| crystal | symmetry | case | measured | method | remark | result |
|---|---|---|---|---|---|---|
| Br6GeRbSb | P312 | neutral Li in an interstitial position, 27-atom supercell | - | DD-RSH-CAM | doubtful: the cell's symmetry or starting geometry may have kept it from a lower structure | computed largest energy gap near the Fermi level 2.176 eV; computed highest occupied to lowest unoccupied eigenvalue gap 2.176 eV; maximum local spin moment 0.557 μ_B |
| LiNbO3-type ZnGeO3 | R3c | Fe substituting for Ge, 1 in 8 | - | HSEsol | - | computed largest energy gap near the Fermi level 2.604 eV; computed highest occupied to lowest unoccupied eigenvalue gap 0.000 eV; total magnetic moment per cell 4 μ_B; maximum local spin moment 3.719 μ_B |
| LuAlO3 (lutetium orthoaluminate) | Imma | Pb atom occupying an Al lattice site, on 1 of 8 sublattice sites | - | HSE06 hybrid DFT | - | computed largest energy gap near the Fermi level 2.325 eV; computed highest occupied to lowest unoccupied eigenvalue gap 1.110 eV; total magnetic moment per cell 1 μ_B; maximum local spin moment 0.320 μ_B |
| Hg6S2Se3Te | P-4m2 | neutral S vacancy, 24-atom cell | - | HSE06 hybrid DFT | - | computed largest energy gap near the Fermi level 0.922 eV; computed highest occupied to lowest unoccupied eigenvalue gap 0.922 eV |
| InO6SbSr2 | C2/m | neutral vacancy on the O sublattice (4-fold site), 30-atom supercell | InO6SbSr2 (P21/c): optical gap 4.0 eV (roughly, leaving aside a weak absorption at lower energies, at room temperature, by diffuse reflectance, on a powder) | DSH | - | computed largest energy gap near the Fermi level 3.424 eV; computed highest occupied to lowest unoccupied eigenvalue gap 3.424 eV |
| HfO8SiTi2 | P2/m | neutral Si-on-Ti antisite, 48-atom supercell | - | DFT (PBEsol) | - | computed largest energy gap near the Fermi level 1.696 eV; computed highest occupied to lowest unoccupied eigenvalue gap 1.696 eV |
| RbS2Sb | P-1 | As atom occupying a S lattice site (site 3 of 4), on 1 of 16 sublattice sites | - | DFT (PBEsol) | - | computed largest energy gap near the Fermi level 1.277 eV; computed highest occupied to lowest unoccupied eigenvalue gap 0.219 eV |
| BiSiTe3 | - | Sn atom occupying a Bi lattice site in a sheet, on 1 of 6 sublattice sites | - | sX-LDA | - | computed largest energy gap near the Fermi level 0.876 eV; total magnetic moment per cell 1 μ_B; maximum local spin moment 0.192 μ_B |
| AlN (aluminium nitride) | P4_2/mnm | - | AlN (2H, P63mc): band gap 6.2 eV (direct) | r²SCAN+rVV10 | - | computed largest energy gap near the Fermi level 4.454 eV; computed highest occupied to lowest unoccupied eigenvalue gap 4.454 eV |
| CsH2O2P | Pnma | - | - | DD-r²SCANH | - | computed largest energy gap near the Fermi level 9.323 eV; computed highest occupied to lowest unoccupied eigenvalue gap 9.323 eV |
| PtS6Sn3Te2 | Cm | - | - | DFT-LDA | - | computed largest energy gap near the Fermi level 0.211 eV; computed highest occupied to lowest unoccupied eigenvalue gap 0.211 eV |
| Cd7Se8Zn | Cm | As atom occupying a Se lattice site (site 1 of 8), on 1 of 16 sublattice sites | - | HSE06 hybrid DFT | - | computed largest energy gap near the Fermi level 1.073 eV; computed highest occupied to lowest unoccupied eigenvalue gap 0.000 eV |
| Zn2Cl3Br | Pmm2 | Al substituting for Zn (next to 2 Br and 2 Cl), 1 in 8 | - | PBEsol+D3(BJ) | - | computed largest energy gap near the Fermi level 2.745 eV; computed highest occupied to lowest unoccupied eigenvalue gap 0.000 eV |
| AgCuGeHgSe4 | I-4 | - | - | HSE12 | - | computed largest energy gap near the Fermi level 0.679 eV; computed highest occupied to lowest unoccupied eigenvalue gap 0.679 eV |
| MoS2Se2W | P-6m2 | vanadium atom occupying a W lattice site (next to 6 S), on 1 of 6 sublattice sites | MoS2Se2W (alloy, P63/mmc): optical gap 1.74 eV (nanostructure, UV-Vis absorbance) | PBE0 | doubtful | computed largest energy gap near the Fermi level 0.420 eV; total magnetic moment per cell 0.500 μ_B; maximum local spin moment 1.023 μ_B |
| double perovskite GeLa2MgO6 | - | Nb atom occupying a Ge lattice site, on 1 of 4 sublattice sites | - | HSE06 hybrid DFT | - | computed largest energy gap near the Fermi level 3.480 eV; computed highest occupied to lowest unoccupied eigenvalue gap 2.012 eV; total magnetic moment per cell 1 μ_B; maximum local spin moment 0.487 μ_B |